Simulation summary

We ran DFT-LDA on tetragonal LaTi2AlC [P4/mmm, tetragonal] (remark: doubtful: it includes the strain energy of another functional's geometry) and found that its formation energy from the elements is -0.10 eV/atom.
We ran PET-OMat-S (machine-learned potential) on Ta2Pd [I4/mcm] and found that its compression modulus is 204 GPa.
When rhombohedral KClF6 [R-3, rhombohedral] (+1.5% axial strain in the [11-20] direction) is calculated with r²SCAN+D3(BJ), the cell volume per atom is 13.8 Å³ per atom.
We ran r²SCAN-L on Mg3ZnY2Si4 [Fmmm] and found that its calculated bandgap energy is 0.00 eV.
We ran HSEsol on rhombohedral potassium niobate (+1.5% axial strain in the [1-100] direction) and found that its calculated bandgap energy is 3.32 eV.
When monoclinic ordered In0.5Al0.5Se [Cc, monoclinic] is calculated with DFT (PBEsol) (remark: doubtful: it relaxed to a cell whose proportions differ from the given one's by over 8%), the orientationally averaged effective hole mass (harmonic average) is 0.513 m0, the Hill-averaged shear modulus G_H is 14.70 GPa, the polycrystalline Young's modulus (Hill) is 37.36 GPa, the isotropic Poisson ratio (VRH) is 0.271, the longitudinal acoustic velocity (polycrystalline average) is 3.116 km s⁻¹ and the transverse sound velocity v_t of the polycrystalline aggregate is 1.747 km s⁻¹.
We ran DD-PBE0 on Ga2AlAs3 [P3m1] (+3.6% biaxial strain in the (0001) plane, other dimensions held) and found that its calculated bandgap energy is 0.64 eV.
We ran PET-OMAD-S (machine-learned potential) on orthorhombic Sc2ZrN [Immm, orthorhombic] (remark: without LO-TO splitting) and found that its top zone-centre optical mode is 528 cm^-1.
When monoclinic ordered In0.25Al0.5Ga0.25As0.5Sb0.5 [Pm, monoclinic] (biaxial ε_∥ = -1.5%, (010) plane) is calculated with PET-OMAD-S (machine-learned potential) (remark: without LO-TO splitting), the top zone-centre optical mode is 357 cm^-1.
We ran HSE06+D3 on monoclinic Hf2ZrSSe5 [Cm, monoclinic] (biaxial ε_∥ = -2%, (001) plane) (remark: without LO-TO splitting) and found that its top zone-centre optical mode is 311 cm^-1.
We ran rVV10 on trigonal ordered Hf0.25Zr0.25Ti0.5S2 [P3m1, trigonal] and found that its cell volume per atom is 21.3 Å³ per atom.
When TlF [P4/nmm] (at 2 GPa) is calculated with rVV10, the cell volume per atom is 20.1 Å³ per atom. In the lab, TlF (P4/nmm) at ambient pressure shows a volume of 21.91 Å³/atom (diffraction).
We ran HSE06 hybrid DFT on rhombohedral NiB4 [R-3m, rhombohedral] (remark: without LO-TO splitting) and found that its top zone-centre optical mode is 986 cm^-1.
When Sc2CSe [P63/mmc] is calculated with r2SCAN meta-GGA, the calculated bandgap energy is 0.00 eV.
We ran DFT-LDA on tetragonal Al4NAs2P [I-4, tetragonal] (remark: without LO-TO splitting) and found that its top zone-centre optical mode is 591 cm^-1.
We ran DFT-LDA on tetragonal Sb2O2Se [I4/mmm, tetragonal] and found that its cell volume per atom is 16.8 Å³ per atom.